Computed values

Au4SnPbSb4 [C2/m] | PET-OMAD-S (machine-learned potential) | volume: 24.0 Å³ per atom
orthorhombic Au$_3$SF$_2$ [#71], uniaxial [100] strain of +2.4% | r2SCAN+D3(BJ) | volume: 16.7 Å³ per atom
AgAlS2 [P-4m2], at 0.5 GPa | r2SCAN+D3(BJ)-ATM | volume: 20.8 Å³ per atom; vs measured: AgAlS2 (P3m1) at ambient pressure: volume 18.14 Å³/atom (diffraction)
SnSiGe2 [Pmn21] | r²SCAN | volume: 24.8 Å³ per atom
cubic IrIn [#221] | HSE06 | volume: 16.6 Å³ per atom
TaNb3As2P2 [Cm], -1.2% biaxial strain in the (001) plane | HSE03+SOC | volume: 16.2 Å³ per atom
trigonal PdIn$_2$SnBi [#156] | optB88-vdW | volume: 28.0 Å³ per atom
tetragonal Hf$_3$Zn$_2$In [#123], uniaxial [001] strain of +0.5% | PBEsol | volume: 18.5 Å³ per atom
TiW2Pt [Ama2] | HSE06 | volume: 15.6 Å³ per atom
VWRh6 [P4/mmm] | r2SCAN+SOC | volume: 13.8 Å³ per atom
orthorhombic Ga$_3$BNAs$_3$ [#38] | PET-OMAD-S (machine-learned potential) | volume: 17.2 Å³ per atom
orthorhombic Be$_2$HgSSe$_2$ [#36] | WC | volume: 19.2 Å³ per atom